Calculated properties

1. Cu2ZnGeTe4 in I-4: TPSSh calculated energy separation between the highest filled and lowest empty states 0.390 eV
2. CsNiC2N2Cl in I4/mmm: PBEsol+DMFT maximum long-time d-shell magnetic moment in the paramagnetic phase 1.790 μ_B, largest instantaneous d-shell moment m_inst 1.863 μ_B
3. Au6AgIn2Sb in Cm: HSEsol density of electronic states g(E) within roughly 0.4 eV on either side of the Fermi level 0.248 states/eV per atom
4. Zr5TaN6 in Pm, As_N defect (next to 1 Ta and 5 Zr), sublattice concentration 1/12: HSE06 ΔE_sub 4.9 eV
5. InGaSe3 in C2/m, nanosheet, 2-layer stack: HSE03 calculated Eg (direct) 1.580 eV
6. La2W2O9 in P-1, Ge substituting for W (5-fold site), 1 in 4: HSE06 calculated maximum bandgap in the neighbourhood of the Fermi energy 2.262 eV, calculated energy separation between the highest filled and lowest empty states 2.061 eV, M_tot per cell 2 μ_B, largest single-site spin moment (m_max) 0.630 μ_B
7. Cu2ZnGeS2Te2 in Fmm2, Ga_Ge defect, sublattice concentration 1/4: r²SCAN density of electronic states g(E) within roughly 0.4 eV on either side of the Fermi level 0.168 states/eV per atom
8. Ti4GeC2P in P-6m2, V_Ti^{×} defect (site 1 of 2), 32-atom host supercell: r2SCAN+SOC density of electronic states g(E) within roughly 0.4 eV on either side of the Fermi level 0.431 states/eV per atom
9. corundum-type diindium trisulfide, Ti_In defect, sublattice concentration 1/16: HSE06 calculated energy separation between the highest filled and lowest empty states 0.934 eV, M_tot per cell 1 μ_B, largest single-site spin moment (m_max) 0.859 μ_B
10. ZrInSb2(010) surface in Amm2, d_slab = 4.0 Å: AM05 density of electronic states g(E) within roughly 0.2 eV on either side of the Fermi level 0.929 states/eV per atom
11. CaPdAlSi2 in I-4m2, (100) surface, 8.1 Å film: LDA calculated band gap Eg 0.0 eV
12. LiInSi2O6 in C2/c: HSE06 mean atomic volume 11 Å^3/atom; vs lab value: volume 11.19 Å³/atom (diffraction)